Simulation summary

Crystal, Space group, Case, Functional, Remark, Volume per atom [Å3/atom], lab value
MoN, R3m, -, r2SCAN+SOC, -, 10.0, MoN (P63mc): volume = 10.01 Å³/atom (diffraction)
Sr2LaNbO6, No. 225, -, MACE-MPA-0+D3(BJ) (machine-learned potential), -, 16.0, -
Ti2SnAsTe2, P-4m2, -, SCAN+rVV10, -, 20.9, -
Na2AgTlBr5Cl, No. 1, -, r2SCAN+SOC, -, 28.8, -
beta-sodium azide, -, -, r²SCAN, -, 14.2, -
anti-CdI2-type tungsten hemicarbide, -, -, BEEF-vdW, -, 12.7, -
IrAgCu2, No. 123, -, HSE, -, 13.9, -
AgHg2GaS4, No. 121, -1% biaxial strain in the (001) plane, PET-OMat-S (machine-learned potential), -, 24.3, -
Hf3Ti2In, No. 65, at 3 GPa, GGA-PBEsol, -, 19.2, -
Ti2C (dititanium carbide), No. 166, -, r²SCAN, -, 13.2, -
MgSO4 (anhydrous magnesium sulfate), No. 82, +0.5% uniaxial strain along [001], r²SCAN, -, 17.0, unstrained MgSO4 (Pnma): volume = 11.35 Å³/atom (diffraction)
ScGeS, No. 129, -, MACE-MPA-0 (machine-learned potential), -, 17.9, -
InS (indium(II) sulfide), No. 160, -, HSE06+D3(BJ), -, 25.2, InS (Pnnm): volume = 23.29 Å³/atom (diffraction)
Al3InNP2As, No. 6, -, DFT-LDA, -, 18.6, -
Ca6GeO8, No. 225, -, vdW-DF3-opt2, -, 13.9, -
Li2CdSnTe4, I-42m, -, r2SCANh, -, 32.8, -
GeSi8C, No. 160, at 8 GPa, MACE-MPA-0 (machine-learned potential), -, 17.4, -
Ag3BiS4, I-42m, -, r2SCAN+D4+SOC, -, 24.6, -
Au5Ag, No. 123, -, optPBE-vdW, -, 18.2, -
CaHgZn2Te4, No. 82, -, PET-OMat-S (machine-learned potential), -, 34.8, -
Hf2ZrAg, P4/mmm, -, HISS, -, 21.5, -
Sc4NbTe4, No. 12, -, r²SCAN, -, 26.1, -
Pb2HfZrO6, No. 146, -, mBEEF, doubtful: it relaxed to a cell whose proportions differ from the given one's by over 8%, 18.1, -
InSbSSe2, No. 156, -, r2SCAN+D3(BJ), -, 25.3, -